First-principles data

crystal	symmetry	system	expt.	functional	remark	result
c-boron phosphide	-	at p = 2 GPa	-	PBEsol	-	hole mass (harmonic mean over directions) 0.277 m_e
CuAl	Pm-3m	-	CuAl (C2/m): volume 14.03 Å³/atom (diffraction)	PET-OMAD-S (machine-learned potential)	-	volume 12.9 Å³/atom
VTiSi4	F222	on the lattice of HfTiSi4	-	PBEsol	-	mean distance to the nearest neighbour 2.577 Å; mean distance from the V site to its 10 nearest neighbours 2.725 Å
BeTe	F-43m	-	BeTe (F-43m): highest zone-centre phonon 461 cm⁻¹ (film, Raman scattering)	PBEsol	without LO-TO splitting	highest zone-center phonon 472 cm-1
ScTiN2	P4/mmm	(1,1) superlattice	-	PBEsol	doubtful	resistivity from phonons at 300 K (in the basal plane) 18.65 μΩ cm; resistivity from phonons at 300 K (along c) 13.29 μΩ cm; electron-phonon coupling constant λ 0.494
InAl2NAs2	I-4m2	-	-	PBE	without LO-TO splitting	highest zone-center phonon 429 cm-1
Ti2RuMo	P4/mmm	-	-	SevenNet-l3i5 (machine-learned potential)	-	shear modulus (Hill average) 49.14 GPa; Young's modulus (Hill average) 135.7 GPa; elastic constant C11 265.1 GPa; elastic constant C12 151.4 GPa; elastic constant C13 147.3 GPa; elastic constant C33 279.6 GPa
ordered K1.75Na0.25S	P-43m	-	-	r2SCAN+D4	doubtful: it includes the strain energy of another functional's geometry	formation energy -1.26 eV/atom